OI-TiO2: theory against experiment

Formation energy. Calculations give -3.239 eV/atom with r2SCAN. In the lab it is -941.8 kJ/mol, or -3.254 eV/atom (formation enthalpy, brookite, 298 K).

Volume. Calculations give 9.24 Å³/atom with r2SCAN. Measurements give 10.72 Å³/atom (diffraction).

Density. Calculations give 4.78 g/cm³ with r2SCAN. Measurements give 4.14 g/cm³ (brookite), 4.17 g/cm³ (brookite, given as relative density), 4.1 g/cm³ (brookite) and 4 g/cm³ (brookite).

Band gap. Calculations give 2.61 eV with r2SCAN and 3.80 eV with HSE06. Measurements give 3.0 eV (brookite) and 3.2 eV (brookite, approximate).